Sb2O5 (space group No. 56) | HSE | volume per atom 12.3 Å^3/atom [experimental value: Sb2O5 (C2/c): volume 11.37 Å³/atom (diffraction)]
Na3SeF (space group No. 221), (110)-oriented surface | r²SCAN (remark: may be polar) | surface formation energy 1.21 J/m²
Ba2ZrSe2S2 (space group I4/mmm) | vdW-DF3-opt2 | theoretical band-gap energy 0.38 eV
SrTa2N4 (space group No. 63) | HSE | theoretical minimum direct energy gap 1.37 eV | bandgap calculated with spin–orbit coupling (SOC) 1.10 eV
Cd4ZnBe3S8 (space group No. 5) | G0W0 with spin-orbit coupling | theoretical band-gap energy 3.64 eV
Li4CdIn2GeTe2S6 (space group No. 3) | r²SCAN | volume per atom 24.2 Å^3/atom
SbTe2 (space group No. 164), (10-11)-oriented surface | r²SCAN+D4 (remark: perhaps lowered by a distortion) | surface formation energy 0.20 J/m²
Sc17Co15 (space group No. 225) | r²SCAN | volume per atom 15.9 Å^3/atom
TiZnAl2 (space group No. 123) | revTPSS | density 4.66 g/cc | DOS at E_F 0.32 per eV per atom
LuCuO3 (space group No. 62) | r²SCAN+U | volume per atom 10.9 Å^3/atom
Ta3V2Si3B (space group No. 193) | r²SCAN | density 10.16 g/cc | energy above the convex hull of competing phases -34 meV/atom | cohesive energy 6.67 eV/atom | DOS at E_F 0.50 per eV per atom
ScMo3 (space group No. 225) | r²SCAN | bulk modulus 192 GPa
LiAgF4 (space group No. 140), (101)-oriented surface | r²SCAN (remark: perhaps lowered by a distortion) | surface formation energy 0.35 J/m²
Zr15Ni16Sn14Sb2 (space group No. 42) | r²SCAN | heat of formation -0.69 eV/atom
Li3LaN2 (space group I-42d) | r²SCAN | net spin moment 0.00 Bohr magnetons per atom
ZnAu2O4 (space group No. 70) | r²SCAN | heat of formation -0.50 eV/atom